First-principles data

YTi2Ga2Sb [P4mm], at 2 GPa / DFT-LDA / density of states within about 0.2 eV of the Fermi energy 0.705 states/eV per atom
PtNi3Ge2Si2 [Pm] / PET-OMat-S (machine-learned potential) / compression modulus 149 GPa
Ni3Sn4 [C2/m], at 3 GPa / DFT-LDA / calculated band gap E_g 0.00 eV [experimental value: Ni3Sn4 (C2/m) at ambient pressure: band gap = 0 eV (metallic, no gap)]
LiGaMo2O8 [P-1], -1.2% biaxial strain in the (010) plane / r2SCAN meta-GGA / effective mass of electrons 5.53 m_0
Mo3Os [Pm-3n], on the lattice of Nb3Os / DFT (PBE) / density of states within about 0.2 eV of the Fermi energy 1.228 states/eV per atom
Nb3InN4 [Pm-3m] / DFT (PBEsol) / mean atomic volume 11.0 A^3/atom
AgAu2Ga [F-43m] / RPBE / mean atomic volume 18.6 A^3/atom
NbW4 [Fmmm] / PET-OMat-S (machine-learned potential) / lowest optical phonon frequency at Γ (imaginary shown as negative) 74.71 cm^-1
ordered Ga0.75Al0.25 [P-6m2] / PET-OMat-S (machine-learned potential) / mean atomic volume 18.5 A^3/atom
Zr4Ge3Sn [P3m1], +2.4% biaxial strain in the (0001) plane / r2SCAN meta-GGA / density of states within about 0.2 eV of the Fermi energy 0.599 states/eV per atom
W2Nb2S7Se [Pm] / SevenNet-0 (machine-learned potential) (remark: doubtful: it includes the strain energy of another functional's geometry) / ΔH_f -0.90 eV atom⁻¹
ordered Zr0.5Ti0.5Ge [P4/mmm] / vdW-DF-cx (remark: without LO-TO splitting) / maximum zone-center phonon frequency (no LO-TO splitting) 280 cm^-1
VSeTe, sheet, on the lattice of MoSeTe / HSEsol / net magnetization 0.33 Bohr magnetons per atom
Zr4Cu4HgGe [Cmmm], -0.5% biaxial strain in the (010) plane / SevenNet-0 (machine-learned potential) / mean atomic volume 17.3 A^3/atom
Cu6AlGe [Pmm2] / DFT (PBEsol) / density of states within about 0.2 eV of the Fermi energy 0.278 states/eV per atom
umangite (Cu3Se2), +2% biaxial strain in the (001) plane / PET-MAD-S 1.6 (machine-learned potential) / mean atomic volume 17.6 A^3/atom [experimental value: unstrained Cu3Se2 (P-421m): volume = 17.54 Å³/atom (diffraction)]
sodium bismuth sulfide (NaBiS2) [I41/amd] / GLLB-SC / effective mass of electrons 0.18 m_0
AlNbAs2Br2, 2D sheet, +0.8% biaxial strain in its plane / MACE-MPA-0+D3(BJ) (machine-learned potential) / strain energy per atom 0.456 meV atom⁻¹ / average in-plane stress (tensile positive) 0.227 N/m
cubic cesium germanium iodide / CHGNet 0.3.0 (machine-learned potential) / mean atomic volume 43.6 A^3/atom [experimental value: CsGeI3 (R3m): volume = 42.79 Å³/atom (293 K, diffraction)]
HfNbN2 [C2] / AM05 (remark: doubtful: it includes the strain energy of another functional's geometry) / ΔH_f -1.48 eV atom⁻¹
Ni3PdGe4 [Pm] / DFT (PBE) / density of states within about 0.2 eV of the Fermi energy 0.355 states/eV per atom
TaNb7C4N4 [C2], +1.6% biaxial strain in the (001) plane / r2SCAN meta-GGA / mean atomic volume 11.4 A^3/atom
hexagonal tungsten trioxide [P6/mmm], +1.5% shear strain between [11-20] and [1-100] / DFT (PBE) / strain energy per atom 1.535 meV atom⁻¹ / shear component of the stress tensor 2.136 GPa
Ga3AlN2As2 [P-4m2] / DFT (PBEsol) / mean atomic volume 15.9 A^3/atom
cubic K2SiF6 [Fm-3m] / PBE0@PBE / calculated direct band gap 10.69 eV [experimental value: optical gap = 9.6 eV (powder, 7.3 K, exciton peak in synchrotron VUV luminescence excitation spectrum)]
ZnSnO3 [R32], at 5 GPa / PBE0@PBE / calculated band gap E_g 3.91 eV [experimental value: ZnSnO3 (R-3) at ambient pressure: band gap = 3.7 eV (powder, optical absorption)]
InGa2P3 [Cm], +2.25% uniaxial strain along [100], other dimensions held / DFT (PBE) / calculated band gap E_g 1.04 eV
beta-germanium nitride, +3% biaxial strain in the (0001) plane / DFT (PBE) (remark: doubtful) / static relative permittivity 10.6 [experimental value: Ge3N4 (phase not stated): static permittivity = 6.5 (film)]
Mn3Co6Ga2Sn [P-3m1] / MACE-MPA-0 (machine-learned potential) / lowest optical phonon frequency at Γ (imaginary shown as negative) 86.74 cm^-1
TiCuPtAl [P4mm] / DFT (PBEsol) / mean atomic volume 13.9 A^3/atom
Ge4SSeTe2, 2D sheet / HSE06 hybrid DFT / calculated band gap E_g 1.12 eV
ordered Zn0.5Hg0.5S [P-4m2] / PBE+D4 / calculated direct band gap 0.516 eV